At the PBEsol level, a neutral Zr-on-Hf antisite defect (Zr<sub>Hf</sub>) in HfZr<sub>2</sub>Zn<sub>3</sub> (space group P4/mmm) (24-atom supercell) shows a density of states N(E) averaged over approximately E<sub>F</sub> ± 0.4 eV of 0.486 states/eV per atom. According to PBEsol, LaYRuCu (space group F-43m) has a density of states N(E) averaged over approximately E<sub>F</sub> ± 0.2 eV of 0.666 states/eV per atom, an average Fermi velocity of 4.603 10⁵ m/s, a Hill-averaged shear modulus G<sub>H</sub> of 24.74 GPa, a VRH-averaged elastic modulus E of 68.05 GPa, an elastic constant C<sub>11</sub> of 131.0 GPa and an elastic constant C<sub>12</sub> of 70.90 GPa. According to r2SCANh, RuSi<sub>4</sub>P<sub>4</sub> (space group P1) has a calculated largest E<sub>g</sub> near the Fermi energy of 2.238 eV and a calculated occupied-unoccupied gap of 2.238 eV. When it is measured, the optical gap is 1.9 eV (at an unstated temperature, by diffuse reflectance). At the r2SCAN+SOC level, a Pt dopant on an Al site (Pt<sub>Al</sub>) in 211 MAX phase Nb<sub>2</sub>AlC (1 in every 8 substituted) shows a density of states N(E) averaged over approximately E<sub>F</sub> ± 0.4 eV of 0.396 states/eV per atom. At the r2SCAN+D3(BJ) level, W<sub>3</sub>MoS<sub>8</sub> (space group Pm) shows a lattice constant a of 7.177 Å, a unit cell dimension b of 3.171 Å, a unit-cell edge length c of 9.579 Å, a ρ<sub>calc</sub> of 6.980 g/cc, an average nearest-neighbor distance ⟨d<sub>NN</sub>⟩ of 2.402 Å and an interaxial angle β in the conventional cell of 99.43 degrees. At the r²SCAN level, a neutral vacant In site (Va<sub>In</sub>) (site 3 of 3) in In<sub>5</sub>Sn<sub>3</sub> (space group P4/mmm) (32-atom cell, Sn-rich growth conditions) shows a formation energy E<sub>f</sub> of 0.35 eV. According to r²SCAN, a Ba dopant on a Cs site (Ba<sub>Cs</sub>) in Cs<sub>2</sub>TaBr<sub>2</sub>I<sub>4</sub> (space group C2/m) (1 in every 8 substituted) has a substitution energy of -0.74 eV. According to r²SCAN, VGeO<sub>4</sub> (space group I4<sub>1</sub>md) (remark: doubtful) has an electron effective mass m* of 2.55 m0. At the HSE06 level, a Ge dopant on a Ga site (Ge<sub>Ga</sub>) (site 4 of 4) in digallium trisulfide (space group Cm) (1 in every 12 substituted) (remark: doubtful) shows a calculated largest E<sub>g</sub> near the Fermi energy of 0.736 eV. When undoped Ga2S3 (α) is measured, the band gap is 3.42 eV (77 K, transmission and reflectivity). At the HSE06 level, Ga4PAs2Sb (space group Amm2) shows a calculated largest E<sub>g</sub> near the Fermi energy of 0.500 eV and a calculated occupied-unoccupied gap of 0.500 eV. At the HISS level, the (1 1 0) surface of Cu<sub>2</sub>SnSSe<sub>2</sub> (space group Cmc2<sub>1</sub>) (5.9 Å slab) shows an ionization potential of 6.03 eV. At the optB88-vdW level, the (110) surface of K2LiGaAs2 (space group Cmce) (4.8 Å film) shows an ionization potential of 3.20 eV. According to vdW-DF-cx, a neutral Ru vacancy in HfRu2FeC (space group P4/mmm) (30-atom cell, from the pure elements) (remark: doubtful: it includes the strain energy of another functional's geometry) has a formation energy E<sub>f</sub> of 1.61 eV. At the PBEsol level, neutral interstitial F (F<sub>i</sub>) in AlSeO<sub>4</sub>F (space group P-1) (28-atom supercell) shows a total spin magnetic moment of the cell of 1 μ_B and a maximum local spin moment of 0.506 μ_B. According to LDA, Na<sub>2</sub>H<sub>6</sub>PtO<sub>6</sub> (space group P-3) (remark: doubtful: it includes the strain energy of another functional's geometry) has a formation energy from the elements of -1.37 eV atom⁻¹. According to HSE06, the (11-20) surface of BaPt<sub>2</sub>In (space group P6<sub>3</sub>/mmc) (11.6 Å slab) has a calculated band gap E<sub>g</sub> of 0.00 eV.